DFT results

With MEAM (force field), we obtain for NiCo2Fe (P4/mmm) a Voigt–Reuss–Hill shear modulus of 82.64 GPa, a Young's modulus (Voigt–Reuss–Hill average) of 220.8 GPa, a c11 of 352.6 GPa, a c12 of 83.99 GPa, a c13 of 223.2 GPa and a c33 of 312.2 GPa.
With DFT-PBEsol, we obtain for Sn2ZrTiO6 (I4mm) a calculated density of 5.838 g/cm^3, an average nearest-neighbor distance ⟨d_NN⟩ of 2.001 Å, a length of lattice vector a of 5.561 Å, a c of 8.691 Å and an avg. distance from Sn to its 8 NNs of 2.626 Å.
Calculations on Ni2Pd2RuPtSi3 (Amm2) with DFT-PBEsol yield a V/N of 13 Å^3/atom.
With PBEsol+D3, we obtain for Cu2ZnSiSe4 (I-4) a calculated largest eigenvalue gap in the neighborhood of the Fermi level of 0.625 eV and a calculated E_LUMO − E_HOMO of 0.625 eV. Experimentally, Cu2ZnSiSe4 (orthorhombic, wurtzite-derived, Pmn21) has a band gap of 2.2 eV.
Calculations on Cd substituting for Sb (site 1 of 2) in a sheet of GeSb2Te4 (1 in 8) with HSE03 (remark: doubtful) yield a WF of 5.4 eV.
With SCC-DFTB (tight binding), we obtain for hcp Ag(10-10) (t_film = 12.3 Å) a N(E) within ~0.2 eV of E_F of 0.339 states/eV per atom.
Calculations on the (110) surface of LaOF (F-43m) (4.1 Å film) with HSE06@PBE yield an electron affinity (EA) of 0.9 eV.
With optB88-vdW, we obtain for Nb substituting for Ta (next to 3 C) in Ta4CN (P-3m1) (1 in 16) a N(E) within ~0.4 eV of E_F of 0.363 states/eV per atom.
With PET-MAD-S 1.6 (machine-learned potential), we obtain for Ta_Hf in ordered Hf0.5Ti0.5Te2 (P-3m1) (1 of 4 replaced) (remark: doubtful: it includes the strain energy of another functional's geometry) an energy of substitution of 1.9 eV.
With PBE+D2, we obtain for neutral Al_Sc (site 1 of 2) in ordered Sc0.6Al0.4N (C2/m) (30-site supercell) a calculated largest eigenvalue gap in the neighborhood of the Fermi level of 0.707 eV and a calculated E_LUMO − E_HOMO of 0.707 eV.
Calculations on neutral V_Sb (next to 4 Al) in ordered In0.25Al0.75Sb (Pmm2) (relative to the pure elements, supercell of 32 atoms) with DFT-PBE (remark: doubtful) yield a formation enthalpy of 3.6 eV.
Calculations on ordered Ba0.1Sr0.1Ca0.8 (P4/m) with PET-OMat-S (machine-learned potential) yield a bulk modulus of 14 GPa.
Calculations on Sn2CuAu(010) (Imm2) (t_film = 15.7 Å) with PET-MAD-S 1.6 (machine-learned potential) yield a surface energy per unit area of 1.0 J m-2.
With DFT (LDA), we obtain for C_N (site 6 of 8) in ordered Ge1.5Si1.5N4 (Pm) (1 of 16 replaced) a calculated largest eigenvalue gap in the neighborhood of the Fermi level of 2.855 eV and a calculated E_LUMO − E_HOMO of 0.181 eV.
With MACE-MPA-0+D3(BJ) (machine-learned potential), we obtain for an ultrathin sheet of BiSbSeTe2 (P21/m) (1 ML) a cleaving energy of 0.4 J m-2.
With PBE+D3(BJ), we obtain for an ultrathin sheet of CdI2-type HfSe2 (2 layers thick) a calculated band-gap energy of 0.4 eV. As measured, bulk HfSe2 (P-3m1) has a band gap of 1.1 eV.
Calculations on tetragonal GeO2(110) (t_film = 12.5 Å) with DFT-PBEsol yield a surface energy per unit area of 1.1 J m-2.
Calculations on ordered Ga0.8Al0.2As (R3m) with DFT-PBE yield a bulk modulus of 62 GPa.
With DFT-PBE, we obtain for Te8S(100) (C2) (t_film = 14.7 Å) an electron affinity (EA) of 4.0 eV.
With GFN1-xTB (tight binding), we obtain for ordered GaP0.4As0.6 (Imm2) a V/N of 23 Å^3/atom.
With DFT-PBE, we obtain for Pd (Fm-3m) a length of lattice vector a of 3.944 Å, a calculated density of 11.52 g/cm^3, an average nearest-neighbor distance ⟨d_NN⟩ of 2.789 Å and a separation of the closest pair of atoms of 2.789 Å. When Pd (Fm-3m) is measured, a = 3.89 Å (fcc, 298 K) and the density is 12 g/cm³ (near STP).
With MACE-MPA-0+D3(BJ) (machine-learned potential), we obtain for In2AlScO6 (R3) a c44 of 83.84 GPa, an ω_max(Γ) of the simulation cell of 647.6 cm^-1, a mixing energy relative to ScAl3O6 and ScIn3O6 in the R3 structure of 21.74 meV atom⁻¹, an isotropic Poisson ratio (VRH) of 0.297, an isotropic aggregate V_P of 7.063 km s⁻¹ and a transverse sound velocity v_t of the polycrystalline aggregate of 3.796 km s⁻¹.
Calculations on an ultrathin sheet of Pt3HfSe4Te4 (P3m1) (1 ML) with DFT (LDA) (remark: doubtful) yield a VBM depth below vacuum of 5.5 eV.
Calculations on ordered Ge0.5Si0.5O2(001) (P-421m) (t_film = 5.6 Å) with PBE+D3 yield an electron affinity (EA) of 5.2 eV.
Calculations on an ultrathin sheet of WSSe (P-3m1) (3 layers thick) with DFT (LDA) (remark: doubtful) yield an electron affinity (EA) of 4.6 eV.
Calculations on an ultrathin sheet of CdCl2-type NiI2 (4 layers thick) with PBE+D3(BJ) (remark: not the ground state) yield a magnetization M of 0.7 Bohr magnetons per atom.
With DFT-PBEsol, we obtain for AlGaO3(0001) (R-3) (t_film = 4.4 Å) a surface energy per unit area of 1.2 J m-2.
With PBEsol+U, we obtain for Cd3ZnMg6O10 (Pm) (remark: doubtful: it includes the strain energy of another functional's geometry) a mixing energy relative to Mg3Zn2O5 and Mg3Cd2O5 in the R-3m structure of 12.31 meV atom⁻¹.
Calculations on ordered Ga0.5Al0.5N(010) (Cm) (t_film = 7.9 Å) with DFT-PBE yield an electron affinity (EA) of 3.6 eV.
With DFT-r2SCAN, we obtain for W4Ta2C3N3 (Cm) a N(E) within ~0.4 eV of E_F of 0.167 states/eV per atom and a mixing energy relative to TaW2N3 and TaW2C3 in the Amm2 structure of -182.2 meV atom⁻¹.
With optB88-vdW, we obtain for ordered Sn0.25Si0.25Ge0.5(11-20) (P3m1) (6.1 Å slab, dangling bonds saturated with H) a VBM depth below vacuum of 5.2 eV.
Calculations on HfSTe (P3m1) with optB86b-vdW yield a calculated band-gap energy of 0.0 eV.